First-principles data

β-Ta (space group P42/mnm); r2SCAN; V/N: 18.4 Å^3/atom [measured: Ta (P-421m): volume 18.44 Å³/atom (295 K, diffraction)]
Bi2Ge2S5 (space group P-3m1); r²SCAN+rVV10; bulk elastic modulus: 42 GPa